Computed values

Calculations on trigonal AlHSiSr (P3m1) (-2.25% isotropic strain within the (0001) plane) with PBEsol yield an a-axis length of 4.109 Å, a c of 4.880 Å, a crystallographic density D<sub>x</sub> of 3.344 g cm⁻³, an average nearest-neighbor distance of 2.088 Å, a d<sub>min</sub>(Al–first shell) of 1.758 Å and a largest Al–ligand distance in the first coordination shell of 1.758 Å. Measurements on unstrained AlHSiSr (P3m1) find a = 4.214, c = 4.952 Å (powder).

With PBEsol, we obtain for L12 scandium trialuminide (Pm-3m) an a-axis length of 4.073 Å, a crystallographic density D<sub>x</sub> of 3.095 g cm⁻³, an average nearest-neighbor distance of 2.880 Å, a d<sub>min</sub>(Al–first shell) of 2.880 Å and a largest Al–ligand distance in the first coordination shell of 2.880 Å. In experiments on it, a = 4.106 Å (L12) and the density is 3.032 g/cm³ (X-ray density).

Calculations on A-lanthanum oxide (-2.4% isotropic strain within the (0001) plane) with PBEsol yield an a-axis length of 3.811 Å, a c of 6.222 Å, a crystallographic density D<sub>x</sub> of 6.914 g cm⁻³, an average nearest-neighbor distance of 2.383 Å, a d<sub>min</sub>(O–first shell) of 2.308 Å and a largest O–ligand distance in the first coordination shell of 2.680 Å. In the lab, unstrained La2O3 (P-3m1) shows a density of 6.51 g/cm³ (approximate). In the lab, unstrained La2O3 (hexagonal, P-3m1) shows a = 3.938, c = 6.142 Å.

Calculations on orthorhombic AgMo<sub>3</sub> (Cmmm) with PBEsol yield an a-axis length of 3.173 Å, a unit cell dimension b of 4.348 Å, a c of 9.067 Å, a crystallographic density D<sub>x</sub> of 10.51 g cm⁻³ and an average nearest-neighbor distance of 2.691 Å.

Calculations on gallium phosphide (-1% isotropic strain within the (111) plane) with PBEsol yield an a-axis length of 5.410 Å, a crystallographic density D<sub>x</sub> of 4.225 g cm⁻³, an average nearest-neighbor distance of 2.340 Å, a d<sub>min</sub>(Ga–first shell) of 2.340 Å, a largest Ga–ligand distance in the first coordination shell of 2.352 Å and a (111) out-of-plane strain of 0.433 %. When unstrained GaP (cubic -43m, F-43m) is measured, the density is 4130 kg/m³. When unstrained GaP (zincblende, F-43m) is measured, a = 5.451 Å (298 K).

Calculations on rock-salt lanthanum phosphide with r2SCAN yield an a-axis length of 6.071 Å, a crystallographic density D<sub>x</sub> of 5.042 g cm⁻³, an average nearest-neighbor distance of 3.036 Å, a d<sub>min</sub>(P–first shell) of 3.036 Å and a largest P–ligand distance in the first coordination shell of 3.036 Å. Experiment gives it a = 6.02 Å (cubic) and a density of 5.157 g/cm³ (X-ray).

Calculations on zinc-blende mercury selenide with PBEsol yield an a-axis length of 6.139 Å, a crystallographic density D<sub>x</sub> of 8.028 g cm⁻³, an average nearest-neighbor distance of 2.658 Å and a mean interatomic distance between mercury and its 4 nearest neighbouring atoms of 2.658 Å. Experiment gives HgSe (F-43m) a = 6.08 Å (zincblende) and a density of 8.24 g/cm³ (zincblende, calculated from unit cell).

With PBEsol, we obtain for nickeline (nickel arsenide) (P6<sub>3</sub>/mmc) (+2% isotropic strain within the (11-20) plane) an a-axis length of 3.632 Å, a c of 5.040 Å, a crystallographic density D<sub>x</sub> of 7.882 g cm⁻³, an average nearest-neighbor distance of 2.424 Å, a d<sub>min</sub>(Ni–first shell) of 2.424 Å and a largest Ni–ligand distance in the first coordination shell of 2.520 Å. Experimentally, unstrained NiAs (NiAs type, P63/mmc) has a = 3.61, c = 5.03 Å. Experimentally, unstrained NiAs (P63/mmc) has a density of 7.78 g/cm³.

With PBEsol, we obtain for half-Heusler yttrium platinum antimonide an a-axis length of 6.529 Å, a crystallographic density D<sub>x</sub> of 9.686 g cm⁻³ and an average nearest-neighbor distance of 2.827 Å. Experiment gives it a = 6.532 Å (powder).

Calculations on hexagonal boron nitride (P-6m2) with rev-vdW-DF2 yield an a-axis length of 2.512 Å, a c of 6.522 Å, a crystallographic density D<sub>x</sub> of 2.312 g cm⁻³, an average nearest-neighbor distance of 1.450 Å, a d<sub>min</sub>(N–first shell) of 1.450 Å and a largest N–ligand distance in the first coordination shell of 1.450 Å. Experiment gives BN (P-6m2) a = 2.504, c = 6.661 Å (α, hexagonal). Experiment gives BN (phase not stated) a density of 2.25 g/cm³ (300 K).

With r2SCAN, we obtain for rhombohedral N<sub>3</sub>NbTa<sub>2</sub> (R32) (+1.2% isotropic strain within the (0001) plane) an a-axis length of 5.162 Å, a c of 8.619 Å, a crystallographic density D<sub>x</sub> of 12.45 g cm⁻³, an average nearest-neighbor distance of 2.234 Å, a d<sub>min</sub>(N–first shell) of 2.232 Å and a largest N–ligand distance in the first coordination shell of 2.248 Å.

With PBEsol, we obtain for rhombohedral barium titanate (R3m) (+3% uniaxial strain parallel to [0001]) an a-axis length of 5.617 Å, a c of 7.131 Å, a crystallographic density D<sub>x</sub> of 5.962 g cm⁻³, an average nearest-neighbor distance of 2.053 Å, a d<sub>min</sub>(Ba–first shell) of 2.780 Å and a largest Ba–ligand distance in the first coordination shell of 2.978 Å. Measurements on unstrained BaTiO3 (R3m) find a = 5.654, c = 6.954 Å (diffraction). Measurements on unstrained BaTiO3 (perovskite, P4mm) find a density of 6 g/cm³ (approximate).

Calculations on rock-salt barium telluride with PBEsol yield an a-axis length of 6.943 Å, a crystallographic density D<sub>x</sub> of 5.258 g cm⁻³, an average nearest-neighbor distance of 3.472 Å, a d<sub>min</sub>(Ba–first shell) of 3.472 Å and a largest Ba–ligand distance in the first coordination shell of 3.472 Å. In experiments on it, a = 6.99 Å (rock-salt, 298 K) and the density is 5.13 g/cm³ (298 K).

With PBEsol, we obtain for aluminum nitride (+1% isotropic strain within the (0001) plane) an a-axis length of 3.152 Å, a c of 4.964 Å, a crystallographic density D<sub>x</sub> of 3.187 g cm⁻³, an average nearest-neighbor distance of 1.907 Å, a d<sub>min</sub>(Al–first shell) of 1.907 Å and a largest Al–ligand distance in the first coordination shell of 1.911 Å. In the lab, unstrained AlN (P63mc) shows a density of 3.25 g/cm³ (ceramic). In the lab, unstrained AlN (hexagonal, P63mc) shows a = 3.11, c = 4.979 Å.

Calculations on TiSiO4 (I-4m2) with PBEsol yield an a-axis length of 3.596 Å, a c of 9.335 Å, a crystallographic density D<sub>x</sub> of 3.849 g cm⁻³, an average nearest-neighbor distance of 1.799 Å, a d<sub>min</sub>(Ti–first shell) of 1.890 Å and a largest Ti–ligand distance in the first coordination shell of 2.024 Å.

Calculations on vacancy-ordered double perovskite Rb2SnBr6 (Fm-3m) with PBEsol yield an a-axis length of 10.63 Å, a crystallographic density D<sub>x</sub> of 4.256 g cm⁻³ and an average nearest-neighbor distance of 2.870 Å. In the lab, Rb2SnBr6 (Fm-3m) shows a = 10.678 Å (powder X-ray diffraction).